DFT results

With MACE-MPA-0 (machine-learned potential), we obtain for KBiO2 (C2/c) a volume per atom of 20.4 Å^3/atom. Experiment gives it a volume of 18.92 Å³/atom (diffraction). With hybrid DFT (HSE06), we obtain for ScPt6Zn (P4/mmm) a volume per atom of 15.2 Å^3/atom. With TM, we obtain for C54-TiSi2 (uniaxial [100] strain of +2.4%) a volume per atom of 14.0 Å^3/atom. When unstrained TiSi2 (Fddd) is measured, the volume is 14.14 Å³/atom (diffraction). With non-SCC DFTB (tight binding), we obtain for SiO2 (C2) (+0.75% uniaxial strain along [100]) a volume per atom of 16.2 Å^3/atom. Measurements on unstrained SiO2 (P3221) find a volume of 12.55 Å³/atom (diffraction). With PET-OMat-S (machine-learned potential), we obtain for VW2 intermetallic (P-3m1) a volume per atom of 15.3 Å^3/atom. Calculations on H4 S3 Se1 Sr2 (Cm) with rVV10 yield a volume per atom of 22.4 Å^3/atom. Calculations on Ni5Ag intermetallic (P4/mmm) with DFT (r2SCAN) yield a volume per atom of 11.7 Å^3/atom. Calculations on fluorite-type PtAl2 with rMS-RPBEl yield a volume per atom of 17.3 Å^3/atom. When PtAl2 (Fm-3m) is measured, the volume is 17.20 Å³/atom (diffraction). With DFT (r2SCAN), we obtain for KRb3Cl4F4 (Amm2) a volume per atom of 24.1 Å^3/atom. Calculations on D019 WCo3 with r2SCAN+rVV10 yield a volume per atom of 11.2 Å^3/atom. In experiments on WCo3 (P63/mmc), the volume is 11.69 Å³/atom (diffraction). Calculations on Zr3Sn intermetallic (Pm-3m) with HISS yield a volume per atom of 22.3 Å^3/atom. Measurements on Zr3Sn (Pm-3n) find a volume of 22.31 Å³/atom (diffraction). Calculations on As1 Mg1 Sb1 (I2_12_12_1) with optB86b-vdW yield a volume per atom of 26.8 Å^3/atom.